Simulation summary

## TaTl3Se4 (I-43m, #217), fixed Tl3VSe4 cell
DFT (PBEsol) results
min. optical phonon freq. at Γ (imag. as negative): 27.24 cm⁻¹
relative permittivity ε_r (electronic contribution, averaged over directions): 9.218
long-wavelength index of refraction (isotropic average): 3.036
n_e − n_o: 0.000

## BN, two-dimensional (2D) nanosheet
DFT (PBEsol) results
E_vac − E_CBM: 1.25 eV

## Sb2Se2Te (R-3m, #166)
PBE+D3(BJ) results
remark: without LO-TO splitting
highest Γ-point phonon frequency: 193 cm⁻¹

## SnPbLa2O6 (P4/mmm, #123)
TPSS results
remark: doubtful: it includes the strain energy of another functional's geometry
ΔE_f: -1.87 eV per atom

## Cd6SSe2Te3 (Cm, #8)
revPBE+D3 results
hole eff. mass (directional harmonic avg.): 0.169 m_e

## Fe (I4/mmm, #139), +2.4% [001] uniaxial strain
MACE-MPA-0 (machine-learned potential) results
remark: doubtful
E(ε) − E(0): 1.431 meV atom⁻¹
uniaxial normal stress (compression negative): 1.899 GPa

## TaTiBa2O6 (P4/mmm, #123), under biaxial strain of +1.2% in the (100) plane
DFT (PBEsol) results
V/N: 13.4 Å³/atom

## Ru2CeSi2 (I4/mmm, #139), (001)-plane biaxial strain: -1.5%, cell clamped out of plane
SevenNet-0 (machine-learned potential) results
min. optical phonon freq. at Γ (imag. as negative): 85.88 cm⁻¹

## ordered In0.75Ga0.25Te (P3m1, #156), under biaxial strain of -3% in the (0001) plane
PBE+D3 results
hole eff. mass (directional harmonic avg.): 0.172 m_e
E(ε) − E(0): 12.41 meV atom⁻¹
mean in-plane normal stress in the tension-positive convention: -2.012 GPa

## ZnMnS2 (P-3m1, #164)
PET-OMat-S (machine-learned potential) results
remark: not the ground state
C44: 7.74 GPa
Poisson's ratio (Voigt–Reuss–Hill average): 0.408
v_L (polycrystal): 4.684 km/s
transverse acoustic velocity v_T in polycrystalline form: 1.847 km/s
θ_D from the mean sound velocity: 241.5 K

## AuCu3-type Pd3Lu
r2SCAN+rVV10 results
V/N: 16.5 Å³/atom
measured: volume = 16.43 Å³/atom (diffraction)

## SnGe4STe4 (R3m), +0.5% uniaxial strain along [11-20]
rev-vdW-DF2 results
remark: doubtful
hole eff. mass (directional harmonic avg.): 0.190 m_e